Calculated properties

CuF3 (P6322) | DFT (r2SCAN) | calculated band-gap energy 0.00 eV
LaSc2In (P4/mmm, tetragonal), on the lattice of LaY2In | DFT (PBEsol) | calculated band-gap energy 0.00 eV
Hf6CNO (P312, trigonal), -4.5% uniaxial strain along [1-100] | hybrid DFT (HSE06) | calculated band-gap energy 0.00 eV
LaAgO3 (R-3c, rhombohedral) | hybrid DFT (HSE06) | calculated band-gap energy 0.00 eV
TaVGa2 (Amm2, orthorhombic) | r²SCAN+SOC | calculated band-gap energy 0.00 eV
Ta3Ti2 (I4/mmm, tetragonal) | LDA+SOC | calculated band-gap energy 0.00 eV
Cd2Pb2PSb3 (C2) | DFT (PBEsol) | calculated band-gap energy 0.00 eV
Ta2Si (ditantalum silicide) (I4/mcm, tetragonal), -1.2% uniaxial strain along [100] | hybrid DFT (HSE06) | calculated band-gap energy 0.00 eV [expt.: unstrained Ta2Si (I4/mcm): band gap 0 eV (metallic, no gap)]
Sb2Te3 (antimony tritelluride) (Cm, monoclinic) | HSE06+D3(BJ) | calculated band-gap energy 0.28 eV [expt.: Sb2Te3 (phase not stated): band gap 0.3 eV (thermal gap, slowly crystallized samples; zero gap also reported)]
HfZrVN2 (R3m, rhombohedral), on the lattice of HfZrNbN2 | HSEsol | calculated band-gap energy 0.00 eV
Hf2TiPt9 (P-3m1, trigonal), -2.25% biaxial strain in the (0001) plane | HISS | calculated band-gap energy 0.00 eV
TiSiO4 (titanium orthosilicate) (I4_1/amd, tetragonal) | DFT (r2SCAN) | calculated band-gap energy 3.11 eV
Zr2NiP (Amm2) | GAM | calculated band-gap energy 0.00 eV
Hf2SnS3Se3 (P3m1, trigonal), +3% biaxial strain in the (0001) plane | HSE06+D3(BJ) | calculated band-gap energy 1.12 eV
Ti3ZnAl2 (P4/mmm, tetragonal) | HSE12s | calculated band-gap energy 0.00 eV
Hf2Pt2Se7Te (P3m1, trigonal) | HISS+SOC | calculated band-gap energy 0.37 eV
Ga2AlPBi2 (Imm2, orthorhombic) | LAK | calculated band-gap energy 0.00 eV
CdZnTe2 (P3m1) | hybrid DFT (HSE06) (remark: doubtful) | calculated band-gap energy 0.20 eV
RhCu7 (Fm-3m, cubic) | r²SCAN+rVV10 | calculated band-gap energy 0.00 eV
Ni3Sn (P63/mmc), +1.2% uniaxial strain along [1-100] | r²SCAN+SOC | calculated band-gap energy 0.00 eV [expt.: unstrained Ni3Sn (P63/mmc): band gap 0 eV (metallic, no gap)]
Pt2RhCu3 (P4/mmm) | HISS | calculated band-gap energy 0.00 eV
Hf2ZrTaSe2Te6 (P1, triclinic) | HSE06+D3(BJ) | calculated band-gap energy 0.00 eV
BeHg4Se5 (I-4, tetragonal), +2% biaxial strain in the (001) plane, other dimensions held | hybrid DFT (HSE06) | calculated band-gap energy 0.49 eV
Ag3AlGa2O6 (C2/m), +1% uniaxial strain along [001] | GW (G0W0@PBEsol) | calculated band-gap energy 2.07 eV
VTi2SiC4 (P3m1, trigonal), -1.5% uniaxial strain along [11-20], other dimensions held | HSE12s | calculated band-gap energy 0.00 eV
Na2TlPS4 (I-42m, tetragonal) | hybrid DFT (HSE06) | calculated band-gap energy 3.72 eV
TlSbF6 (thallium(I) hexafluoroantimonate) (R-3m, rhombohedral) | QSGW | calculated band-gap energy 8.97 eV
RuNiCu (P3m1, trigonal) | WC | calculated band-gap energy 0.00 eV
KMgSb (P4/nmm, tetragonal) | hybrid DFT (HSE06) | calculated band-gap energy 1.86 eV
BaZnGa2Si (I-4m2, tetragonal) | BEEF-vdW | calculated band-gap energy 0.00 eV
HfMo3Se2Te6 (P3m1, trigonal) | TPSS | calculated band-gap energy 0.00 eV
Rb2KTlBr4 (P2/m, monoclinic) | hybrid DFT (HSE06) | calculated band-gap energy 4.64 eV